[TPSS] Al6TaTi (P4/mmm), neutral titanium-site vacancy, pure-element reservoirs, 32-atom supercell (remark: doubtful: it includes the strain energy of another functional's geometry): defect formation enthalpy ΔH_f = 2.87 eV
[PBEsol] GaLiGe (P63mc): a = 4.196 Å, length of lattice vector c = 6.769 Å, theoretical density = 4.804 g/cc, nearest-neighbor distance averaged over all atoms = 2.606 Å, min. internuclear distance = 2.542 Å; vs observed: a = 4.175, c = 6.783 Å (X-ray diffraction), density = 4.84 g/cm³ (hexagonal, from lattice constants)
[PBE] LuTaO4 (P2/c), Hf substituting for Ta, 1 in 4: maximum spin magnetic moment on a single atom = 0.151 μ_B
[PBEsol] Al4Y3LaO12 (Im-3m): calculated electronic band gap = 2.98 eV
[PBE] 4H-Ge, (0001) facet, H-passivated thin film, t = 6.7 Å: γ (relative to bulk and molecular H2) = 0.271 J m-2
[PET-MAD-S 1.6 (machine-learned potential)] MoW2TaN4 (P3m1): lowest optical-branch frequency at the BZ center (negative for an imaginary mode) = 72.19 cm-1
[PBEsol] Fe5Ni2 (C2/m): formation energy per atom = 0.07 eV atom⁻¹
[PBE] ScAg, film, in (110) orientation,, roughly 7 angstroms thick: vacuum work function = 3.54 eV
[SCAN] MgH2MoO5 (P-1), neutral molybdenum-site vacancy, 36-atom host supercell: calculated largest energy gap near the Fermi level = 2.586 eV, calculated HOMO-LUMO energy gap ΔE_HL = 2.586 eV
[PBEsol] α-GeTe, neutral antisite germanium on the tellurium sublattice, 32-atom host supercell: calculated largest energy gap near the Fermi level = 0.369 eV, calculated HOMO-LUMO energy gap ΔE_HL = 0.000 eV; vs observed: undoped GeTe (distorted rock salt, R3m): band gap = 0.6 eV
[PBE+D3(BJ)] Na2SeO4 (Fddd), neutral sodium self-interstitial, 28-atom host supercell: cell spin magnetic moment = 1 μ_B, maximum spin magnetic moment on a single atom = 0.328 μ_B
[r2SCAN] Ga5PAs2Sb2 (R3m), (11-20) facet, 8.2 Å thin film: γ_surf = 0.56 J m-2